Zn₃LaAl₈ (space group P3m1)
functional: MACE-MPA-0 (machine-learned potential)
volume: 19.1 Å³ per atom

aluminium nitride (space group R3m)
functional: PET-OMAD-S (machine-learned potential)
volume: 10.5 Å³ per atom
lab value: AlN (P63mc): volume 10.43 Å³/atom (diffraction)

BiGaO₃ (space group R-3)
functional: HSE06+D3(BJ)
elastic constant C13: 30.65 GPa
elastic constant C33: 32.80 GPa
elastic constant C44: 28.29 GPa
Poisson's ratio (Hill average): 0.235
longitudinal speed of sound in a polycrystal: 3.688 km/s
transverse speed of sound in a polycrystal: 2.170 km/s

AgH₄WNS₄ (space group I-4)
functional: LDA
energy of formation: -0.51 eV per atom

SrMoSe₄ (space group I4₁/a)
functional: evGW@r²SCAN
computed smallest direct gap: 1.689 eV

In₂Al₅N₄As₃ (space group R3m)
functional: LDA
energy of formation: -0.77 eV per atom

In₅P₄As (space group R3m)
functional: AM05
volume: 26.1 Å³ per atom

RhCuAg₄ (space group Pmmm)
functional: BLYP
density of states within about 0.2 eV of the Fermi level: 0.581 states/eV per atom
spin polarisation near the Fermi level: -25.29 %
largest spin moment on one atom: 0.386 μB

Ti₂Rh₂BiAs (space group P-4m2)
functional: RPA@r²SCAN
energy of formation: -0.71 eV per atom

LaY₂Sn (space group P4mm)
functional: r2SCAN
volume: 30.9 Å³ per atom

YRu₂AsSi (space group I4mm)
functional: r2SCAN
volume: 16.9 Å³ per atom

TaNbV2N4 (space group Pmm2)
functional: PBEsol
computed band gap: 0.00 eV

Hf2TaN (space group Cmmm)
functional: optB86b-vdW
computed band gap: 0.00 eV

RhCuAl₂ (space group P4/mmm)
functional: MACE-MPA-0 (machine-learned potential)
remark: without LO-TO splitting
top optical phonon: 316 cm⁻¹

MgW₂Si₂ (space group P4/mbm)
functional: PBEsol
volume: 14.5 Å³ per atom

La2Co4Sb3As (space group Amm2)
functional: HSE06
remark: doubtful: it relaxed to a cell whose proportions differ from the given one's by over 8%
volume: 21.4 Å³ per atom

zinc orthosilicate-III (space group Pnma), +1.5% [001]/[010] shear strain
functional: PET-OMat-S+D3(BJ) (machine-learned potential)
energy relative to the unstrained cell: 0.328 meV/atom
shear stress: 0.549 GPa

Ag₂HgGeS₃Te (space group Cm), under biaxial strain of -1.5% in the (001) plane
functional: r2SCAN
longest distance from Hg to its first shell of neighbours: 2.738 Å
strain normal to the (001) plane: 1.949 %

Sc₄Au₃In (space group R-3m), at p = 4.5 GPa
functional: PBEsol
volume: 18.8 Å³ per atom

Mg2Sc2Cu (space group I4/mmm), -0.5% uniaxial strain along [100]
functional: r2SCAN
lowest optical phonon at the zone centre (negative if imaginary): 122.3 cm⁻¹

Cs₂MgPbS₄ (space group I-42m)
functional: r2SCAN
energy of formation: -1.09 eV per atom

SnBi₂Se₂Te₂ (space group R3m)
functional: r²SCAN+rVV10
energy of formation: -0.32 eV per atom

LaAlIn₂O₆ (space group R-3)
functional: r2SCAN
remark: doubtful: two programs disagree under PBEsol
birefringence (extraordinary less ordinary index): -0.026

Hf₂Zr₂S₃Se₅ (space group P3m1), under biaxial strain of +1.5% in the (0001) plane
functional: rVV10
energy relative to the unstrained cell: 4.654 meV/atom
mean in-plane stress, positive in tension: 1.961 GPa

SiGe (space group P2₁), -2% [100] uniaxial strain
functional: PBEsol
volume: 18.8 Å³ per atom

RbAlTe₂ (space group C2/c), lattice parameters set to CsAlTe₂ values
functional: LC-ωPBE
computed band gap: 7.05 eV

NiBi₂ (space group C2/m), +2.4% [001] uniaxial strain
functional: HSE06
density of states within about 0.2 eV of the Fermi level: 0.367 states/eV per atom
energy relative to the unstrained cell: 2.630 meV/atom
uniaxial stress, positive in tension: 1.472 GPa

MgZn₃Hg₂S₅Se (space group Cm)
functional: PBEsol
lowest optical phonon at the zone centre (negative if imaginary): 18.66 cm⁻¹

BeCd3Se4 (space group I-42m)
functional: PBEsol
remark: without LO-TO splitting
top optical phonon: 459 cm⁻¹

silver zinc phosphate (space group I-4), under biaxial strain of +0.8% in the (001) plane
functional: revM06
computed smallest direct gap: 6.359 eV
energy relative to the unstrained cell: 0.256 meV/atom
mean in-plane stress, positive in tension: 0.426 GPa

Ta₃V₃Se₄ (space group Amm2)
functional: rVV10
energy of formation: -0.42 eV per atom

NiAl4Sn (space group P4/mmm)
functional: PET-OMat-S (machine-learned potential)
remark: without LO-TO splitting
top optical phonon: 372 cm⁻¹